Computed values

We ran PBEsol on a 2D sheet of Ti3SnSe8 (biaxial in-plane strain ε = +1%) and found that its mean distance to the nearest neighbour is 2.567 Å, its height between the outermost atoms is 3.085 Å, its shortest distance from Ti to its first shell of neighbours is 2.554 Å and its longest distance from Ti to its first shell of neighbours is 2.567 Å.
We ran SevenNet-l3i5 (machine-learned potential) on MgO (F-43m) and found that its volume is 12 Å³ per atom. Measurements on MgO (Fm-3m) find a volume of 9.35 Å³/atom (300 K, diffraction).
We ran PET-MAD-S 1.6 (machine-learned potential) on Li4AuF5 (R-3m, #166) (remark: without LO-TO splitting) and found that its highest zone-center phonon frequency is 593 cm⁻¹.
When NaGaS2 (P-6m2, #187) is calculated with PBE+D3(BJ), the density is 2.728 g/cm³, the mean distance to the nearest neighbour is 2.466 Å, the lattice constant a is 3.651 Å, the lattice constant c is 16.54 Å and the mean distance from the Na site to its 4 nearest neighbours is 2.789 Å.
When rock-salt CsI is calculated with LAK (remark: without LO-TO splitting), the highest zone-center phonon frequency is 70 cm⁻¹. Measurements on CsI (Pm-3m) find a highest zone-centre phonon of 63.71 cm⁻¹ (measured phonon dispersion).
We ran PBE on LaAsP2 (C2/m, #12) (biaxially strained by +3% in the (010) plane) and found that its volume is 23 Å³ per atom.
We ran SevenNet-l3i5 (machine-learned potential) on WC (Cmcm) and found that its volume is 11 Å³ per atom. Experiment gives WC (P-6m2) a volume of 10.38 Å³/atom (300 K, diffraction).
When InGaN2 (Pmc2_1, #26) (+1.5% uniaxial deformation along [010], cell otherwise fixed) is calculated with PBEsol, the lowest optical phonon at the zone centre (negative if imaginary) is 87.86 cm⁻¹.
We ran PBEsol on BaPtP (P2_13, #198) (-1.5% strain applied along the [111] axis) and found that its calculated band gap is 0.0 eV. Experimentally, unstrained BaPtP (P213) has a band gap of 0 eV (a metal, no gap).
We ran LDA on cubic perovskite CsPbF3 and found that its mean electron effective mass is 0.41 electron masses.
When CsCu2Cl3 (Cmcm) (+4.5% biaxial strain in the (001) plane) is calculated with PBE0, the calculated band gap is 4.4 eV. In experiments on CsCu2Cl3 (Cmcm), the optical gap is 4.33 eV (film, 90 K, optical absorption).
When Cu4GaNbO8 (I-4m2, #119) is calculated with r2SCAN, the formation energy is -1.4 eV per atom.
When BaPd2PSb (P4mm, #99) is calculated with rVV10, the volume is 24 Å³ per atom.
When YMn2Ge2C (P4/mmm, #123) ([100], [001] shear strain component = +1.5%) is calculated with MACE-MPA-0 (machine-learned potential), the energy relative to the unstrained cell is 0.651 meV/atom and the shear stress is 0.976 GPa.
We ran r2SCAN on Al2PSb (R3m, #160) (under an applied pressure of 8 GPa) (remark: without LO-TO splitting) and found that its highest zone-center phonon frequency is 470 cm⁻¹.
When Ba2LiScO4 (P4/mmm, #123) (biaxially strained by -0.5% in the (001) plane) is calculated with RPBE, the calculated band gap is 2.1 eV.
When In3AlGa2P6 (P31m, #157) (biaxially strained by +2% in the (0001) plane) is calculated with PBEsol, the mean electron effective mass is 0.14 electron masses.
When CuInAl4S8 (R3m) (-1% biaxial strain in the (11-20) plane) is calculated with SevenNet-0 (machine-learned potential), the energy relative to the unstrained cell is 1.785 meV/atom and the mean in-plane stress, positive in tension is -1.532 GPa.
We ran MACE-MPA-0 (machine-learned potential) on Ag5SnPbO6 (P312, #149) (-2.25% uniaxial deformation along [11-20], cell otherwise fixed) and found that its energy relative to the unstrained cell is 3.086 meV/atom and its uniaxial stress, positive in tension is -2.997 GPa.
When AuCuSn8 (C222, #21) (+0.8% strain applied along the [010] axis) is calculated with PBE, the volume is 26 Å³ per atom.
We ran r2SCAN on wurtzite CdTe (P6_3mc, #186) and found that its volume is 35 Å³ per atom. Experimentally, CdTe (F-43m) has a volume of 34.01 Å³/atom (diffraction).
When cubic BAs (F-43m, #216) is calculated with PBEsol, the hole mass (harmonic mean over directions) is 0.229 m_e.
When NbSi3C4 (P3m1) is calculated with PBE, the volume is 11 Å³ per atom.
When YTaO4 (I-4m2, #119) (biaxially strained by +0.8% in the (001) plane) is calculated with HSE06@PBE, the calculated band gap is 4.3 eV. In experiments on YTaO4 (P2/c), the optical gap is 5.1 eV (at an unstated temperature, from absorption and luminescence, on a powder).
We ran PBEsol on Na2MgSe2 (Ibam, #72) (+1.2% strain applied along the [001] axis) and found that its longest distance from Se to its first shell of neighbours is 3.352 Å and its mean transverse strain is -0.236 %.
When Sn2Ge5S7 (C2/m, #12) is calculated with PET-OMAD-S (machine-learned potential), the lowest optical phonon at the zone centre (negative if imaginary) is -60.56 cm⁻¹.
We ran r2SCAN+D3(BJ) on SnGeSe4 (P-3m1, #164) and found that its lattice constant a is 3.712 Å, its lattice constant c is 12.35 Å, its density is 5.716 g/cm³ and its mean distance to the nearest neighbour is 2.638 Å.
We ran r2SCAN on Hf3Si5C4Ge4 (P3m1) (at 5 GPa) and found that its lattice constant a is 3.476 Å, its lattice constant c is 25.20 Å, its density is 6.391 g/cm³, its mean distance to the nearest neighbour is 2.108 Å and its mean distance from the Hf site to its first shell of neighbours is 2.099 Å.
We ran PBE on a 2D sheet of GaS (biaxial in-plane strain ε = +3%) and found that its mean electron effective mass is 0.20 electron masses.
We ran PBEsol on CaBe2Sb2 (P-3m1, #164) and found that its density is 4.633 g/cm³, its mean distance to the nearest neighbour is 2.619 Å, its lattice constant a is 4.160 Å, its lattice constant c is 7.215 Å and its mean distance from the Be site to its 4 nearest neighbours is 2.508 Å.
When BaMg2P2 (P-3m1, #164) (biaxially strained by +0.75% in the (0001) plane) is calculated with WC, the mean electron effective mass is 0.38 electron masses.
When CuAu-I AlGaAs2 (+1% strain applied along the [100] axis) is calculated with PBEsol+D3(BJ)+SOC, the calculated smallest direct gap is 1.044 eV.